Calculated properties

Within CHGNet 0.3.0 (machine-learned potential), A15 PtV3 (Pm-3n, No. 223) (+2.4% biaxial (001) strain at constant perpendicular cell length) (remark: without LO-TO splitting) is found to have a highest Γ-point phonon frequency of 196 cm-1. Sc2Se2Te (Immm, No. 71) was studied in GGA-PBEsol (remark: without LO-TO splitting), where its highest Γ-point phonon frequency equals 253 cm-1. ordered Ga0.4Al0.6P0.8As0.2 (Imm2, No. 44) ((010) biaxial strain, ε = +1.2%) was studied in r²SCAN (remark: without LO-TO splitting), where its highest Γ-point phonon frequency equals 461 cm-1. β1-AlCu3 (Fm-3m, No. 225) (+2% biaxial (111) strain at constant perpendicular cell length) was studied in HSE (remark: without LO-TO splitting), where its highest Γ-point phonon frequency equals 275 cm-1. InSbV2O8 (P2, No. 3) (same cell size and shape as BiSbV2O8) was studied in r²SCAN (remark: without LO-TO splitting), where its highest Γ-point phonon frequency equals 909 cm-1. GaAl3N3As (Cm) (at 8 GPa) was studied in GGA-PBEsol (remark: without LO-TO splitting), where its highest Γ-point phonon frequency equals 673 cm-1. Within r²SCAN, ordered Mg0.4Zn0.6Se0.8Te0.2 (R3m, No. 160) (remark: without LO-TO splitting) is found to have a highest Γ-point phonon frequency of 339 cm-1. Within GFN1-xTB (tight binding), CoSi (Pnma) (-0.5% uniaxial strain along [010]) (remark: doubtful: it relaxed to a cell whose proportions differ from the given one's by over 8%; without LO-TO splitting) is found to have a highest Γ-point phonon frequency of 412 cm-1. In experiments on unstrained CoSi (B20 cubic, P213), the highest zone-centre phonon is 423.4 cm⁻¹ (single crystal, 40 K, inelastic neutron scattering).